Computed values

| crystal | symmetry | case | method | result | expt. |
|---|---|---|---|---|---|
| Zr₂₇VTe₂₆ | P-6m2, #187 | - | r²SCAN | enthalpy of formation -0.9 eV/atom | - |
| Mn5Co3 | P4/mmm | - | r²SCAN | modulus of rigidity (G) 89 GPa; modulus of elasticity 222 GPa | - |
| Mg2CdS3 | Cmc21 | - | r²SCAN | ion-clamped dielectric constant (r²SCAN) 4.23 | - |
| (111) MnFeB surface | Fmmm, #69 | - | r²SCAN | vacuum work function 4.0 eV | - |
| spinel cadmium indium sulfide | - | - | r²SCAN+rVV10 | incompressibility 77 GPa | bulk modulus = 78 GPa (powder, high-pressure X-ray diffraction) |
| (011) La₂AlGe₂ surface | Immm, #71 | - | r²SCAN+rVV10 | vacuum work function 4.0 eV | - |
| La₁₂Ni₂₃Rh₃₆Be | P-6m2, #187 | - | GGA-PBEsol | magnetic moment per atom 0.0 μB/atom | - |
| La₂GaN₃ | C2/c, #15 | - | the study of doping limits (r²SCAN, against HSE06's band edges) | p-type doping limit relative to the valence band maximum 0.96 eV | - |
| (100) RbBSe₃ surface | P2₁/c, #14 | - | r²SCAN | surface energy γ 0.2 J/m^2 | - |
| (120) K₂ZnTe₂ surface | Ibam, #72 | - | r²SCAN+rVV10 | surface energy γ 0.3 J/m^2 | - |
| Sc₈N₇ | Fm-3m, #225 | point defect V_N×, under nitrogen-rich conditions | r²SCAN | formation energy E_f 4.2 eV | - |
| (114) RbAuSn₃ surface | I4mm, #107 | - | r²SCAN | surface energy γ 0.4 J/m^2 | - |